{"compound": "ZnO", "space_group": "F-43m", "method": "DFT-PBEsol", "V/N [A^3/atom]": 11.8, "observed": "ZnO (P63mc): volume = 11.90 Å³/atom (298 K, diffraction)"}
{"compound": "TiTa2", "space_group": "P-3m1", "method": "PET-OMat-S (machine-learned potential)", "wavenumber of the lowest-lying optical phonon at the Brillouin zone centre (negative if imaginary) [1/cm]": 81.98}
{"compound": "Cd3NiS4", "space_group": "Amm2, orthorhombic", "method": "PET-OMat-S (machine-learned potential)", "bulk modulus B0 [GPa]": 54}
{"compound": "Sc2Tl", "space_group": "P63/mmc, hexagonal", "method": "DFT-PBE", "calculated density [g/cc]": 6.973, "average nearest-neighbor distance ⟨dNN⟩ [Å]": 3.001, "cell parameter a [Å]": 5.071, "c-axis length [Å]": 6.295, "average nearest-neighbor distance at the 11-coordinate Tl site [Å]": 3.184}
{"compound": "ordered GaTe0.5Se0.25S0.25", "space_group": "P3m1, trigonal", "method": "PBE+D3(BJ)", "cell parameter a [Å]": 3.894, "c-axis length [Å]": 16.11, "calculated density [g/cc]": 5.062, "average nearest-neighbor distance ⟨dNN⟩ [Å]": 2.497}
{"compound": "TiGeO4", "space_group": "Pmn21, orthorhombic", "method": "DFT-PBE", "electron band mass [m_e]": 0.58}
{"compound": "GaS", "system": "atomically thin sheet, uniaxially strained by +0.8% along a shortest lattice vector", "method": "DFT-PBEsol", "calculated band-gap energy [eV]": 2.46}
{"compound": "Mg6Zn2PN", "space_group": "P4/mmm, tetragonal", "system": "keeping the Mg6Zn2BN lattice", "method": "DFT-PBE", "c33 [GPa]": 157.9, "c44 [GPa]": 25.23}
{"compound": "Mn2NiHgAl4", "space_group": "Pmmm, orthorhombic", "method": "DFT (r2SCAN)", "net magnetization [μB per atom]": 0.71}
{"compound": "Pt7Ni", "space_group": "P2/m, monoclinic", "system": "(001) biaxial strain, ε = -2%", "method": "DFT-PBEsol", "V/N [A^3/atom]": 14.3}
{"compound": "Ta2CrC3", "space_group": "Immm, orthorhombic", "method": "SevenNet-0 (machine-learned potential)", "bulk modulus B0 [GPa]": 296}
{"compound": "CoVRhO4", "space_group": "Imma, orthorhombic", "method": "DFT (r2SCAN)", "largest single-site spin moment (m_max) [μ_B]": 2.590}
{"compound": "ordered PbHf0.5Ti0.5O3", "space_group": "P4mm, tetragonal", "method": "SevenNet-l3i5+D3(BJ) (machine-learned potential)", "remark": "without LO-TO splitting", "highest-frequency Γ mode without LO–TO splitting [1/cm]": 761}
{"compound": "3C-SiC", "system": "at a pressure of 5 GPa", "method": "LAK", "V/N [A^3/atom]": 10.2, "observed": "SiC (F-43m) at ambient pressure: volume = 10.35 Å³/atom (diffraction)"}
{"compound": "ordered K1.5Li0.5O", "space_group": "Pn-3m, cubic", "method": "r2SCAN+rVV10", "hole effective mass (harmonic mean over directions) [m_e]": 4.071}
{"compound": "Zn3SnTe4", "space_group": "P4/mmm, tetragonal", "method": "DFT (r2SCAN)", "calculated density [g/cc]": 6.658, "average nearest-neighbor distance ⟨dNN⟩ [Å]": 2.838, "cell parameter a [Å]": 4.208, "c-axis length [Å]": 11.62, "average nearest-neighbor distance at the 6-coordinate Zn site [Å]": 2.939}
{"compound": "C15 LaNi2", "space_group": "Fd-3m", "system": "-1.5% biaxial strain in the (001) plane", "method": "PET-OMAD-S (machine-learned potential)", "remark": "without LO-TO splitting", "highest-frequency Γ mode without LO–TO splitting [1/cm]": 239}
{"compound": "GeSi2N4", "space_group": "Pm, monoclinic", "method": "HSE06@PBE", "calculated band-gap energy [eV]": 5.21}
{"compound": "GaSc3N4", "space_group": "P-43m", "method": "DFT-PBEsol", "hole effective mass (harmonic mean over directions) [m_e]": 2.336}
{"compound": "InAlP2", "space_group": "P-4m2", "system": "+0.5% biaxial strain in the (001) plane", "method": "GFN1-xTB (tight binding)", "V/N [A^3/atom]": 23.8}
{"compound": "MgZn4S5", "space_group": "R3m", "system": "-3% biaxial strain in the (0001) plane", "method": "DFT-PBEsol", "hole effective mass (harmonic mean over directions) [m_e]": 0.474, "E_strain [meV/atom]": 17.44, "half-trace of the in-plane stress tensor (compression negative) [GPa]": -4.676}
{"compound": "ZrCr3N4", "space_group": "Cmmm, orthorhombic", "method": "PET-OMat-S (machine-learned potential)", "enthalpy of formation [eV atom⁻¹]": -0.77}
{"compound": "GdMn2AlAs", "space_group": "I4mm, tetragonal", "method": "DFT-PBEsol", "cell parameter a [Å]": 3.911, "c-axis length [Å]": 10.74, "calculated density [g/cc]": 7.457, "average nearest-neighbor distance ⟨dNN⟩ [Å]": 2.530}
{"compound": "ordered CoNiSi0.5Ge0.5", "space_group": "P-6m2, hexagonal", "method": "PET-OMat-S (machine-learned potential)", "c44 [GPa]": 29.82, "ν (Hill average)": 0.407, "polycrystalline longitudinal sound velocity [km/s]": 5.546, "transverse sound velocity vt of the polycrystalline aggregate [km/s]": 2.198, "Debye characteristic temperature from elastic data [K]": 330.8}
{"compound": "Pb2CO3Br2", "space_group": "P4/mbm", "system": "at 7.5 GPa", "method": "DFT (r2SCAN)", "cell parameter a [Å]": 8.019, "c-axis length [Å]": 8.802, "calculated density [g/cc]": 7.442, "average nearest-neighbor distance ⟨dNN⟩ [Å]": 1.987, "shortest bond length from Br to its first coordination sphere [Å]": 3.030, "distance from Br to its farthest first-shell neighbor [Å]": 3.859, "observed": "Pb2CO3Br2 (phase not stated) at ambient pressure: density = 6.55 g/cm³ (single crystal, 288 K, synthetic tetragonal crystals, specific gravity); Pb2CO3Br2 (phosgenite type, P4/mbm) at ambient pressure: a = 8.36, c = 9.08 Å"}
{"compound": "ZrTaW2Si8", "space_group": "C222, orthorhombic", "system": "[100] axis strained uniaxially by -2%", "method": "DFT-PBEsol", "distance from Ta to its farthest first-shell neighbor [Å]": 3.234, "average Poisson strain [%]": 0.473}
{"compound": "CuPt-ordered In0.5Ga0.5As", "method": "DFT (LDA)", "remark": "without LO-TO splitting", "highest-frequency Γ mode without LO–TO splitting [1/cm]": 254}
{"compound": "Hf2ZrBC2", "space_group": "P3m1", "system": "-1% uniaxial strain along [0001]", "method": "DFT-PBE", "cell parameter a [Å]": 3.325, "c-axis length [Å]": 8.231, "calculated density [g/cc]": 10.18, "average nearest-neighbor distance ⟨dNN⟩ [Å]": 2.339, "shortest bond length from C to its first coordination sphere [Å]": 2.311, "distance from C to its farthest first-shell neighbor [Å]": 2.339}
{"compound": "HgZnS2", "space_group": "P63mc", "method": "Stillinger-Weber (force field)", "wavenumber of the lowest-lying optical phonon at the Brillouin zone centre (negative if imaginary) [1/cm]": 38.84}
{"compound": "NbP", "space_group": "P63/mmc, hexagonal", "method": "PET-OMAD-S (machine-learned potential)", "V/N [A^3/atom]": 15.6}
{"compound": "Ti3Ta3C4Si2", "space_group": "P3m1", "method": "SevenNet-0 (machine-learned potential)", "c44 [GPa]": 105.5, "ν (Hill average)": 0.319, "polycrystalline longitudinal sound velocity [km/s]": 6.049, "transverse sound velocity vt of the polycrystalline aggregate [km/s]": 3.120, "Debye characteristic temperature from elastic data [K]": 447.3}
{"compound": "Hf2MoCN2", "space_group": "Imm2, orthorhombic", "method": "PET-OMat-S (machine-learned potential)", "wavenumber of the lowest-lying optical phonon at the Brillouin zone centre (negative if imaginary) [1/cm]": 111.9}